DFT results

intermetallic Lu2ZnNi2 in Immm, #71 by BLYP (remark: doubtful: it includes the strain energy of another functional's geometry) → formation energy -0.5 eV per atom
NaIBr2 in R-3m, #166 by r2SCAN → mean electron effective mass 0.44 electron masses
PdSe2 (palladium selenide) in P63/mmc, #194 by rVV10 → formation energy 0.0 eV per atom
CO2 in P42/mnm, #136 by LDA → volume 12 Å³ per atom [measured: CO2 (Pa-3): volume = 14.82 Å³/atom (150 K, diffraction)]
SrIr2O6 (strontium iridium oxide) in P-31m, #162, ε_[0001] = +0.75%, uniaxial by r2SCAN → net magnetic moment 0.2 μB per atom
intermetallic YMn3In9 in C2/m, #12 by PBEsol → mean distance from the In site to its first shell of neighbours 3.141 Å
PbFBr, two-dimensional crystal by HSE03 → mean electron effective mass 0.43 electron masses
intermetallic La4RhZn3 in Pmm2, #25 by PBEsol → formation energy -0.3 eV per atom
Cd2Zn2Hg2S3Se3 in P1, #1, P1 chemical order, 75% hetero-pairs by MACE-MPA-0 (machine-learned potential) → transverse speed of sound in a polycrystal 1.729 km/s, elastic Debye temperature 194.8 K
Ta3Mo5 in R32 by MACE-MPA-0 (machine-learned potential) → formation energy 0.0 eV per atom
AgNi2InSb (silver nickel indium antimonide) in P3m1, #156 by PBEsol → bulk modulus 122 GPa
C14H4S12 in P-1, #2, ε_biax = -2% in the (001) plane by rVV10 (remark: doubtful) → hole mass (harmonic mean over directions) 1.372 m_e
HfNbMo2N4 (hafnium niobium molybdenum nitride) in P-3m1, #164, P-3m1 chemical order, 0% hetero-pairs by PET-OMat-S (machine-learned potential) → energy relative to the P3m1 order 4.818 meV/atom
K3SiH7 in P4/mbm, #127 by r2SCAN → volume 14 Å³ per atom
Cs2AuRhCl6 in Fm-3m by r2SCAN → onset of strong absorption (10 per μm) 1.370 eV, reflectance at 589 nm 47.04 %, refractive index at 589 nm 2.047, extinction coefficient at 589 nm 2.485, refractive index at 193 nm 1.758, extinction coefficient at 193 nm 0.265
NbW3S2Se6 in P-6m2, #187 by HSE06+D3(BJ) → calculated band gap 0.0 eV
intermetallic SrMg2Hg6 in Immm, #71 by r2SCAN+SOC → density of states within about 0.2 eV of the Fermi level 0.335 states/eV per atom
intermetallic CoPt6Al in P4/mmm, #123 by PET-OMat-S (machine-learned potential) → elastic constant C44 93.20 GPa, Poisson's ratio (Hill average) 0.345, longitudinal speed of sound in a polycrystal 4.223 km/s, transverse speed of sound in a polycrystal 2.056 km/s, elastic Debye temperature 279.8 K
AgTaNbSb3 (silver tantalum niobium antimonide) in I212121, #24 by PBEsol → density of states within about 0.4 eV of the Fermi level 0.528 states/eV per atom
Y3Sc3RhPbSi in P-6, #174 by PBEsol → volume 23 Å³ per atom
Ti2Mn2Ir2GaAl in P-4m2, #115 by PET-OMat-S (machine-learned potential) → bulk modulus 212 GPa
MnTiBr6 (manganese titanium bromide) in R-3, #148 by r2SCAN → volume 27 Å³ per atom
Na2ZrTeO6 in R-3, #148 by HSE06 → volume 12 Å³ per atom
Y2CoCrO6 (yttrium cobalt chromium oxide) in R-3, #148 by vdW-DF-cx → calculated band gap 0.5 eV